- PbHgSSe (R3m): MACE-MPA-0 (machine-learned potential) volume 33.5 Å³/atom
- bismuth telluride (R-3m), (0001) biaxial strain, ε = +1.6%: PET-OMAD-S+D3(BJ) (machine-learned potential) energy relative to the unstrained cell 1.835 meV/atom, mean in-plane stress, positive in tension 0.568 GPa
- AuS<sub>2</sub>Sb (C2/m), under 2 GPa pressure: PBE+D3(BJ) theoretical band gap 0.00 eV
- CoPtCu2 (Pmmm): GGA-PBEsol formation energy 0.06 eV/atom
- gold: rSCAN density of states within about 0.2 eV of the Fermi level 0.271 states/eV per atom, mean Fermi velocity 14.25 10⁵ m/s
- zinc indium sulfide (P6<sub>3</sub>mc): HSE06+D3(BJ)-ATM theoretical smallest direct gap 1.061 eV [expt.: band gap 2.46 eV (powder, diffuse reflectance)]
- YAlBN3 (P3m1): DFT-LDA theoretical smallest direct gap 2.323 eV
- GaAlN2 (P3m1): GGA-PBEsol electron effective mass 0.25 m_e
- ZrTi3MoN5 (R3m): PET-OMat-S (machine-learned potential) elastic constant C44 171.2 GPa
- ordered GeS<sub>0.25</sub>Se<sub>0.5</sub>Te<sub>0.25</sub> (Pm), -2% uniaxial deformation along [010]: DFT-LDA hole mass (harmonic mean over directions) 0.693 m_e
- Mo2IrCu (Pmm2): LAK density of states at the Fermi level 0.645 states/eV per atom, mean Fermi velocity 4.332 10⁵ m/s
- Ta3VO10 (Pm), +3.6% biaxial strain in the (001) plane, other dimensions held: HSE03 theoretical band gap 2.65 eV
- cadmium sulfide (P6<sub>3</sub>mc): HSE06@PBE theoretical band gap 2.08 eV [expt.: CdS (zincblende, F-43m): band gap 2.4 eV (300 K, direct)]
- Al<sub>3</sub>AsP<sub>2</sub> (I-4m2): MACE-MPA-0 (machine-learned potential) bulk modulus 93 GPa
- Ge<sub>3</sub>PbSn<sub>4</sub> (Pm): GGA-PBEsol density 6.065 g/cm³, mean distance to the nearest neighbour 2.620 Å, lattice constant a 6.313 Å, lattice constant b 4.395 Å, lattice constant c 8.879 Å, β of the conventional cell 90.09 °
- Sn3GeSi2N8 (Pm), -1.5% biaxial strain in the (010) plane: optB88-vdW theoretical band gap 1.40 eV